Computed values

According to r²SCAN, Cd2STe (space group R3m) has a V/N of 30.2 Å3/atom.
According to PW91, the lead tin cadmium selenide Pb2SnCd2Se5 (space group R3m) (remark: doubtful) has a conduction-band effective mass of 0.18 m0.
At the SevenNet-0 (machine-learned potential) level, Co3PdSiGe (space group Pm) shows a B0 of 175 GPa.
According to LDA, Zr3TiS8 (space group Pmm2) has a harmonic mean of the directional hole effective masses of 0.385 m0.
At the r²SCAN level, Ba2BiSbO6 (space group Fm-3m) shows a computed lowest direct band-gap energy E_dir of 3.346 eV.
At the LDA level, the potassium tantalum niobium oxide K2TaNbO6 (space group P4/mmm) (shear strain of +1.8% between the [001] and [100] directions) shows a computed Eg of 1.60 eV. In the lab, unstrained KTa0.5Nb0.5O3 (alloy) shows a band gap of 3.6 eV.
At the HSE06@PBE level, the calcium aluminum tantalum oxide Ca2AlTaO6 (space group I4/m) (-1% [100] uniaxial strain) shows a computed lowest direct band-gap energy E_dir of 6.007 eV.
At the GFN1-xTB (tight binding) level, GeSi4C5 (space group R3m) shows a conduction-band effective mass of 0.58 m0.
At the SCAN level, MoVS2Se2 (space group P-6m2) (under biaxial strain of +2.4% in the (0001) plane, other dimensions fixed) shows a max. atomic spin moment ms of 1.136 μ_B.
According to PET-MAD-S 1.6 (machine-learned potential), beta-Si3N4 (space group P63/m) (remark: without LO-TO splitting) has a top zone-centre optical mode of 1045 cm⁻¹. Experimentally, Si3N4 (P63/m) has a highest zone-centre phonon of 1045 cm⁻¹ (beta, ceramic, 300 K, micro-Raman).
According to PBEsol, LiTaF3 (space group P63/mmc) has a density of electronic states g(E) within roughly 0.2 eV on either side of the Fermi level of 0.896 states/eV per atom, a Voigt–Reuss–Hill shear modulus of 9.85 GPa, a Hill-averaged Young's modulus of 27.86 GPa, an elastic modulus C11 of 52.66 GPa, an elastic modulus C12 of 49.93 GPa and an elastic modulus C13 of 25.39 GPa.
At the HSE06@PBE level, the tin tungsten oxide SnWO5 (space group I4mm) shows a computed lowest direct band-gap energy E_dir of 4.253 eV.
According to PET-MAD-S 1.6 (machine-learned potential), delta-WN (biaxially strained by +2% in the (0001) plane) has a V/N of 10.4 Å3/atom. Experimentally, unstrained WN (P-6m2) has a volume of 10.23 Å³/atom (diffraction).
According to MACE-MPA-0 (machine-learned potential), Al2HgSn intermetallic (space group Cm) (remark: doubtful) has a lowest zone-center optical phonon frequency (negative if imaginary) of 28.74 cm⁻¹.
At the r2SCAN+rVV10 level, ThGeO4 (space group I41/amd) (-2% [100] uniaxial strain) shows a V/N of 14.1 Å3/atom. Experimentally, unstrained ThGeO4 (I41/amd) has a volume of 14.24 Å³/atom (diffraction).
At the PBEsol level, the gallium scandium oxide GaScO3 (space group R-3) (lattice fixed to that of GaAlO3) (remark: without LO-TO splitting) shows a top zone-centre optical mode of 810 cm⁻¹.